HISS gives RbBrF2 [R-3m] (-1.5% isotropic strain within the (0001) plane) an atomic volume of 27.0 Å3/atom.
LDA gives MgZn4Se3Te2 [R3m] (+1% biaxial strain in the (0001) plane) an atomic volume of 25.2 Å3/atom.
PET-OMat-S (machine-learned potential) predicts that V2B [I4/mcm] has an atomic volume of 10.6 Å3/atom.
LDA gives Al2In2N2PAs [Pmm2] an atomic volume of 17.3 Å3/atom.
HSE06+D3(BJ) predicts that AgGaP2Se4S2 [C2] has an atomic volume of 21.5 Å3/atom.
r2SCAN gives beta-lutetium pyrosilicate an atomic volume of 12.6 Å3/atom. Experimentally, it has a volume of 12.51 Å³/atom (293 K, diffraction).
MS0 predicts that Pd3AuSn2 [P-3m1] has an atomic volume of 16.8 Å3/atom.
HSE06 predicts that Mg2Hg3Se3Te2 [R3m] (+1.5% biaxial strain in the (0001) plane) has an atomic volume of 31.2 Å3/atom.